{"formula": "BiSc3O6", "sg": "R-3", "xc": "r2SCAN0", "calculated E_gap [eV]": 5.04}
{"formula": "AuAl8", "sg": "I4/mmm, No. 139", "case": "biaxial ε∥ = -0.75%, (100) plane", "xc": "GGA-PBEsol", "calculated E_gap [eV]": 0.00}
{"formula": "In5BAs6", "sg": "Pm, No. 6", "xc": "PET-OMAD-S (machine-learned potential)", "volume per atom [Å3/atom]": 25.4}
{"formula": "Lu4Si3GeO14", "sg": "R-3m", "xc": "B1WC", "calculated E_gap [eV]": 6.04}
{"formula": "YAgSe2", "sg": "C2/m, No. 12", "xc": "GGA-PBEsol", "bulk modulus [GPa]": 47}
{"formula": "L12 MnPt3", "sg": "Pm-3m, No. 221", "experiment": "ordered moment 3.6 μB (for Mn, 77 K, neutron diffraction with magnetization)", "xc": "revTPSS", "N(E) within ~0.2 eV of EF [states/eV per atom]": 0.747, "⟨vF⟩ [10⁵ m/s]": 4.211, "DOS spin polarization near EF [%]": 23.22, "largest local magnetic moment (spin contribution) [μB]": 3.736}
{"formula": "MgHgZn2S4", "sg": "I-42m, No. 121", "xc": "MACE-MPA-0 (machine-learned potential)", "wavenumber of the lowest-lying optical phonon at the Brillouin zone centre (negative if imaginary) [cm^-1]": 53.88}
{"formula": "MnCr6Ga6", "sg": "Immm, No. 71", "xc": "r²SCAN", "volume per atom [Å3/atom]": 14.0}